Calculated properties

formula; space group; system; method; remark; result; lab value
CaNi3Sb2; C2/m; (100) surface, 14.2 Å film; DFT-HSE06; -; electron work function 4.17 eV; -
Li2PbSnS2Se2; C2; -; DFT-r2SCAN; -; "unit-cell parameter a 10.65 Å; lattice constant b 6.856 Å; c 6.800 Å"; -
Sr2Ni3; -; (110) film, about 9 Å thick, with La for the outermost Sr; vdW-DF2; -; density of states within about 0.2 eV of the Fermi energy 0.624 states/eV per atom; -
CsMgTlTe2; C2/m; -; DFT-PBEsol; -; volume 39.0 Å^3/atom; -
pyrite-type PbO2; Pa-3; Mn substituting for Pb, 1 in 8; DFT-r2SCAN; -; "unit-cell parameter a 5.283 Å; average distance from the dopant site to its 6 nearest neighbors 1.959 Å; ΔV/V (per-atom volumes) -4.602 %"; -
CsRbK2Na4Se4; I4mm; -; DFT-HSE06; -; theoretical energy gap 2.87 eV; -
Yb2Pd2In; P4/mbm; neutral Yb vacancy, 40-atom cell; DFT-r2SCAN; doubtful: the average over energy may be far from the value at the Fermi level itself, and can even change the other way; density of states within about 0.4 eV of the Fermi energy 4.939 states/eV per atom; -
wurtz-stannite Ag2CdSiS4; -; Hg_Cd defect, site fraction 1/4; DFT-r2SCAN; -; "theoretical width of the largest electronic gap close to EF 1.318 eV; theoretical energy gap between occupied and unoccupied states 1.318 eV"; undoped Ag2CdSiS4 (Pmn21): band gap = 2.56 eV (powder, diffuse reflectance)